Calculated properties

Formula, Symmetry, experimental value, Method, Remark, net spin moment [μ_B/atom]
rhombohedral As₂HfY, R3̄m, -, r2SCAN, -, 0.00
triclinic Ba₃NbO₆, P1, -, r2SCAN, the magnetic order is undecided, 0.10
rhombohedral Ag₁₆O₄₈PdTa₁₅, R3̄, -, r2SCAN, -, 0.00
AgV4O10, Cm, -, r2SCAN, the magnetic order is undecided, 0.07
Heusler AlCo₂Zr, -, saturation moment per atom 0.1975 μB, r2SCAN, -, 0.00
monoclinic Ca₂NiO₆Te, P2₁/c, -, r2SCAN, -, 0.00
orthorhombic barium metavanadate (BaV₂O₆), Pnma, -, r2SCAN, -, 0.00
orthorhombic Si₄Ta₃Zr₂, Pnma, -, r2SCAN, -, 0.00
spinel ZnGa2O4, Fd-3m, -, r²SCAN+U+rVV10, -, 0.00
orthorhombic CrN₄Sr₃, Pbca, -, r2SCAN, -, 0.00
Sc4PS2, Cmcm, -, r²SCAN+rVV10, -, 0.00
orthorhombic AlNb₅, Cmmm, -, r2SCAN, -, 0.00
monoclinic ordered CsSe₀.₅S₀.₅, P2₁/c, -, r2SCAN, -, 0.00
orthorhombic Ca₃Mo₂O₇, Cmc2₁, -, HSE06, -, 0.00
triclinic Cu₂S₃SeSnZn, P1, -, HSE06, -, 0.00
tetragonal As₁₆In₈Mg₄PdSn₃, I4̄m2, -, r2SCAN, -, 0.00